* ordered Ga0.25In0.25Al0.5N [P2/m, no. 10]: DFT (PBEsol) atomic volume 9.7 Å³ per atom
* In5GaP6 [P31m, no. 157]: PET-OMat-S (machine-learned potential) atomic volume 25.4 Å³ per atom
* ordered In0.25Ga0.25Sc0.5N [P3m1, no. 156], P3m1 order with 40% unlike pairs: DFT (PBEsol) E − E(P3m1 order, 20% unlike pairs) 6.802 meV per atom
* ordered Sn0.5Si0.5O2 [Cmmm, no. 65], at 4 GPa: MACE-MPA-0+D3(BJ) (machine-learned potential) lowest q = 0 optical phonon frequency ν_opt (minus sign if imaginary) 123.0 cm⁻¹
* ZrSi2O6 [C2], +2.4% uniaxial strain along [010]: DFT (PBEsol) atomic volume 16.0 Å³ per atom
* ordered Hf0.5Ti0.5NbC2 [C2/m, no. 12], +1.2% biaxial strain in the (001) plane: DFT (PBE) atomic volume 11.6 Å³ per atom
* perovskite LaVO3 [Pnma, no. 62], +1% biaxial strain in the (001) plane: DFT (PBE) distance from O to its farthest first-shell neighbor 2.037 Å, (001) out-of-plane strain -0.954 %
* FeNiO2 [P4/mmm, no. 123]: DFT (LDA) net magnetic moment μ 1.36 Bohr magnetons per atom
* Bi2MoO6 [Cmce, no. 64]: MACE-MPA-0 (machine-learned potential) atomic volume 14.1 Å³ per atom; vs experiment: Bi2MoO6 (Pca21): volume 13.62 Å³/atom (diffraction)
* PdGe [I-4m2]: DFT (r2SCAN) atomic volume 17.0 Å³ per atom; vs experiment: PdGe (Pnma): volume 15.75 Å³/atom (diffraction)
* B2 TiPt [Pm-3m, no. 221]: DFT (PBE) volumetric mass density 12.57 g/cm^3, average nearest-neighbor distance 2.752 Å, lattice constant a 3.178 Å, average of the 8 shortest interatomic distances from the Pt site 2.752 Å; vs experiment: a = 3.192 Å (B2)
* GeSi2O6 [C222, no. 21], +1.6% uniaxial strain along [100], other dimensions held: rigid-ion Morse (force field) strain energy per atom 2.206 meV per atom, σ_uniaxial (tensile > 0) 2.951 GPa
* NbNO [I4_1md, no. 109], at 4 GPa: DFT (PBE) hole conductivity effective mass (directional harmonic mean) 0.484 mₑ
* SnO [Fm-3m, no. 225]: DFT (PBEsol) atomic volume 15.9 Å³ per atom; vs experiment: SnO (P4/nmm): volume 17.48 Å³/atom (diffraction)
* ZrTi5N4O6 [Cm], +1% biaxial strain in the (001) plane: DFT (PBE) CBM effective mass 1.32 mₑ
* WTiO4 [Cmmm, no. 65], +2% uniaxial strain along [001]: DFT (PBEsol) theoretical band gap 0.00 eV